We ran MACE-MPA-0 (machine-learned potential) on ZrSiO4 (zirconium orthosilicate) (space group P6_3mc) (remark: without LO-TO splitting) and found that its highest optical phonon frequency at Γ is 980 cm^-1. Experiment gives ZrSiO4 (zircon, tetragonal, I41/amd) a highest zone-centre phonon of 1008 cm⁻¹ (Raman spectroscopy).

When an atomically thin sheet of MnBr2 (manganese bromide) is calculated with GGA-PBEsol (remark: without LO-TO splitting), the highest optical phonon frequency at Γ is 239 cm^-1.

We ran PET-MAD-S 1.6 (machine-learned potential) on cuprite copper(I) oxide (uniaxially strained by -3% along [111]) (remark: without LO-TO splitting) and found that its highest optical phonon frequency at Γ is 666 cm^-1. When unstrained Cu2O (Pn-3m) is measured, the highest zone-centre phonon is 79 meV (Γ4- (Γ15-) mode).

We ran GGA-PBE on HfNbC2 (space group P-6m2) (keeping the TiNbC2 lattice) (remark: without LO-TO splitting) and found that its highest optical phonon frequency at Γ is 754 cm^-1.

We ran GGA-PBEsol on w-boron nitride (space group P6_3mc) (-2% biaxial strain parallel to (10-10)) (remark: without LO-TO splitting) and found that its highest optical phonon frequency at Γ is 1147 cm^-1. As measured, unstrained BN (hexagonal, P63/mmc) has a highest zone-centre phonon of 1370 cm⁻¹ (Lorentz oscillator parameters from literature infrared data).

We ran PET-OMAD-S (machine-learned potential) on rocksalt magnesium sulphide (space group Fm-3m) (external pressure of 5 GPa) (remark: without LO-TO splitting) and found that its highest optical phonon frequency at Γ is 297 cm^-1. In the lab, MgS (Fm-3m) at ambient pressure shows a highest zone-centre phonon of 240 cm⁻¹ (infrared spectroscopy).

When Pb2BiNbO6 (space group Amm2) is calculated with SevenNet-0+D3(BJ) (machine-learned potential) (remark: without LO-TO splitting), the highest optical phonon frequency at Γ is 758 cm^-1.

We ran PET-MAD-S 1.6 (machine-learned potential) on La2Au2GeSn (space group P3m1) (remark: without LO-TO splitting) and found that its highest optical phonon frequency at Γ is 178 cm^-1.

We ran GGA-PBE on MoPt2-type WPt2 (remark: without LO-TO splitting) and found that its highest optical phonon frequency at Γ is 181 cm^-1.

When ordered PtGe0.25Si0.75 (space group R3) (keeping the Co4GeSi3 lattice) is calculated with SevenNet-l3i5 (machine-learned potential) (remark: without LO-TO splitting), the highest optical phonon frequency at Γ is 464 cm^-1.

When ordered Si0.5Ge0.5 (space group P3m1) is calculated with GGA-PBE (remark: without LO-TO splitting), the highest optical phonon frequency at Γ is 458 cm^-1. Measurements on Si0.5Ge0.5 (diamond-type random alloy, Fd-3m) find a highest zone-centre phonon of 490 cm⁻¹ (film, 300 K, Raman scattering).

When cubic cesium lead triiodide is calculated with PET-MAD-S 1.6+D3(BJ) (machine-learned potential) (remark: without LO-TO splitting), the highest optical phonon frequency at Γ is 88 cm^-1.

We ran SevenNet-0 (machine-learned potential) on Pb2TiSnO6 (space group P4/mmm) (remark: without LO-TO splitting) and found that its highest optical phonon frequency at Γ is 738 cm^-1.

When galena (lead(II) sulfide) (space group Fm-3m) is calculated with GGA-PBE (remark: without LO-TO splitting), the highest optical phonon frequency at Γ is 54 cm^-1. When it is measured, the highest zone-centre phonon is 65.04 cm⁻¹ (300 K, zone-centre TO phonon).

We ran PET-OMat-S (machine-learned potential) on an atomically thin sheet of TiGePTe2 (under an in-plane biaxial strain of +2%) (remark: without LO-TO splitting) and found that its highest optical phonon frequency at Γ is 266 cm^-1.

We ran GGA-PBEsol on wurtzite cadmium(II) oxide (space group P6_3mc) (+1% biaxial strain parallel to (0001)) (remark: without LO-TO splitting) and found that its highest optical phonon frequency at Γ is 420 cm^-1. As measured, unstrained CdO (rocksalt, Fm-3m) has a highest zone-centre phonon of 262 cm⁻¹ (infrared measurements).

We ran PET-OMat-S (machine-learned potential) on W5Mo2 (space group Fmmm) (remark: without LO-TO splitting) and found that its highest optical phonon frequency at Γ is 236 cm^-1.

When cubic zirconium dioxide (space group Fm-3m) (external pressure of 16 GPa) is calculated with GGA-PBEsol (remark: without LO-TO splitting), the highest optical phonon frequency at Γ is 620 cm^-1. Experimentally, ZrO2 (monoclinic, P21/c) at ambient pressure has a highest zone-centre phonon of 753 cm⁻¹ (powder, Raman spectroscopy).

We ran MACE-MPA-0 (machine-learned potential) on LiAg7 (space group Fm-3m) (remark: without LO-TO splitting) and found that its highest optical phonon frequency at Γ is 260 cm^-1.

We ran GFN1-xTB (tight binding) on CuPt-ordered Ga0.5Al0.5As (remark: without LO-TO splitting) and found that its highest optical phonon frequency at Γ is 322 cm^-1.

We ran rigid-ion Morse (force field) on SnGeSi2O8 (space group Pm) (remark: without LO-TO splitting) and found that its highest optical phonon frequency at Γ is 969 cm^-1.

We ran r2SCAN+D3(BJ) on AlBNAs (space group P-6m2) (keeping the AlBNP lattice) (remark: doubtful; without LO-TO splitting) and found that its highest optical phonon frequency at Γ is 1060 cm^-1.

When SrTiO2Se (space group Pmm2) is calculated with DFT-LDA (remark: without LO-TO splitting), the highest optical phonon frequency at Γ is 765 cm^-1.

We ran GGA-PBEsol on AgLiCl2 (space group R-3m) (uniaxially strained by +0.5% along [0001]) (remark: without LO-TO splitting) and found that its highest optical phonon frequency at Γ is 280 cm^-1.